{"formula": "HfZrNbN₃", "sg": "Imm2, orthorhombic", "case": "(010) facet, 8.9 Å film", "xc": "LDA", "D(E) averaged from about 0.2 eV below to about 0.2 eV above EF [states/eV per atom]": 0.398}
{"formula": "TiNbSi₄", "sg": "P2₁/m, monoclinic", "case": "(010) facet, 7.1 Å film", "xc": "PW91", "D(E) averaged from about 0.2 eV below to about 0.2 eV above EF [states/eV per atom]": 0.421}
{"formula": "Na₃AuO", "sg": "Pm3̄m, cubic", "xc": "MACE-MPA-0 (machine-learned potential)", "volume per atom [Å^3/atom]": 20}
{"formula": "RbCd2Hg2As3", "sg": "P-4m2", "xc": "LAK", "remark": "doubtful: it includes the strain energy of another functional's geometry", "enthalpy of formation [eV atom⁻¹]": 0.0}
{"formula": "NiAu", "sg": "P4/mmm", "case": "(110) surface, 6.3 Å film", "xc": "GGA-PBE", "magnetization M [μB/atom]": 0.3}
{"formula": "ZrTiN₂", "sg": "R3̄m, rhombohedral", "xc": "GGA-PBE", "D(E) averaged from about 0.2 eV below to about 0.2 eV above EF [states/eV per atom]": 0.407}
{"formula": "WMoN", "sg": "P2/m, monoclinic", "case": "(110) facet, 7.4 Å film", "xc": "GGA-PBE", "work function Φ [eV]": 4.0}
{"formula": "GeS₂", "sg": "P4₂/nmc, tetragonal", "case": "free-standing 2D crystal, 1 layer", "xc": "PBE+D3(BJ)", "electron effective mass [m_e]": 0.31}
{"formula": "In₃GaSe₄", "sg": "Pm, monoclinic", "xc": "PBE+D3(BJ)", "length of lattice vector a [Å]": 6.870, "cell parameter along the b axis [Å]": 3.960, "unit cell dimension c [Å]": 8.517, "∠(a, c) of the conventional cell [deg]": 105.8}
{"formula": "Ga2AlAs2Sb", "sg": "P3m1", "xc": "PET-OMat-S (machine-learned potential)", "remark": "without LO-TO splitting", "highest optical phonon frequency at Γ [cm-1]": 320}
{"formula": "RuCo₂", "sg": "P3̄m1, trigonal", "case": "(0001) facet, 18.7 Å film", "xc": "GGA-PBE", "average distance from each atom to its closest neighbor [Å]": 2.511, "slab thickness d between the centres of the outermost atoms [Å]": 16.59, "shortest interatomic contact [Å]": 2.466}
{"formula": "FeSi-type PtAl", "xc": "GGA-PBEsol", "length of lattice vector a [Å]": 4.864, "experimental value": "a = 4.864 Å (FeSi type (B20))"}
{"formula": "PbSb₂Te₄", "sg": "R3̄m, rhombohedral", "case": "free-standing 2D crystal, 1 layer", "xc": "HSE", "computed energy band gap [eV]": 1.1}
{"formula": "β-GaS", "case": "P_S defect, 1 in 16", "xc": "PBEsol+D3", "remark": "doubtful: the moment doesn't fit the electron count, so bands are partly filled on this k-mesh", "computed widest band gap in the vicinity of the Fermi level [eV]": 0.857, "computed gap between the highest occupied and lowest unoccupied levels [eV]": 0.000, "experimental value": "undoped GaS (beta polytype, hexagonal, P63/mmc): band gap = 2.59 eV (77 K)"}
{"formula": "Ge₃Si₃C₂", "sg": "P3m1, trigonal", "case": "Si_C⁰ defect (next to 3 Ge and 1 Si), 32-atom cell, from the pure elements", "xc": "r²SCAN", "remark": "doubtful: it includes the strain energy of another functional's geometry", "E_form [eV]": 0.1}
{"formula": "hcp Fe", "sg": "P63/mmc", "case": "(0001) surface, 9.5 Å film", "xc": "LDA", "remark": "doubtful", "work function Φ [eV]": 5.5, "experimental value": "Fe (α, Im-3m): work function = 4.5 eV (thermionic)"}